We ran MACE-MPA-0 (machine-learned potential) on Pt4Pd3NiSi8 [Pm] (+1% equibiaxial strain in (001)) and found that its atomic volume is 15 Å^3/atom.

We ran PET-OMat-S (machine-learned potential) on Cu6Zn [R-3m] (-1.5% equibiaxial strain in (0001)) and found that its atomic volume is 12 Å^3/atom.

When Hf2TiVO8 [Pm] is calculated with PET-OMat-S (machine-learned potential), the atomic volume is 19 Å^3/atom.

We ran DFT (PBE) on Fe6AgP4 [P-6m2] and found that its atomic volume is 12 Å^3/atom.

When Zr2Ni8AgGa [R3m] (-3% equibiaxial strain in (0001)) is calculated with DFT (PBE), the atomic volume is 13 Å^3/atom.

We ran r²SCAN+rVV10 on LaIrGe3 [I4mm] (remark: doubtful: it includes the strain energy of another functional's geometry) and found that its formation energy from the elements is -0.8 eV/atom.

We ran TPSS on EuLuCl6 [P-6] and found that its density of states within about 0.2 eV of the Fermi energy is 0.828 states/eV per atom, its DOS spin polarization near EF is 99.19 % and its maximum local spin moment is 5.987 μB.

When GeSb2S4 [R3m] (-1.5% equibiaxial strain in (0001)) is calculated with rev-vdW-DF2, the atomic volume is 23 Å^3/atom.

When NaZnHBr2 [Pmmm] (cell parameters taken from NaZnHCl2) is calculated with HSE06@PBE, the computed direct gap Eg,dir is 3.413 eV.

We ran DFT (PBEsol) on MnFe2Ni9 [P4/mmm] (-1% biaxial strain in the (001) plane) and found that its cell length a is 3.461 Å, its cell parameter along the c axis is 10.61 Å, its volumetric mass density is 9.083 g cm⁻³, its mean nearest-neighbor separation is 2.447 Å, its shortest Mn–neighbor distance in the first coordination shell is 2.447 Å and its maximum distance from Mn to its first-shell neighbors is 2.497 Å.

When Cd2AsI [P-6m2] (at p = 2 GPa) is calculated with DFT (PBEsol), the density of states within about 0.2 eV of the Fermi energy is 0.250 states/eV per atom and the mean magnitude of the group velocity on the Fermi surface is 5.453 10⁵ m/s.

When NiAgCu [I4mm] (at p = 3 GPa) is calculated with DFT (PBEsol), the atomic volume is 13 Å^3/atom.

We ran DFT (PBEsol) on SrSn2As2 [R-3m] and found that its formation energy from the elements is -0.6 eV/atom.

We ran MEAM (force field) on Ti2Ni [Fd-3m] (uniaxial strain ∥ [001]: +1.2%) and found that its atomic volume is 15 Å^3/atom. Experimentally, unstrained Ti2Ni (Fd-3m) has a volume of 15.11 Å³/atom (diffraction).

When vacancy-ordered double perovskite cesium titanium(IV) chloride is calculated with HSE06 hybrid DFT, the computed direct gap Eg,dir is 3.638 eV.

We ran SCAN on MgScB4 [Pmmm] and found that its computed energy band gap is 0.0 eV.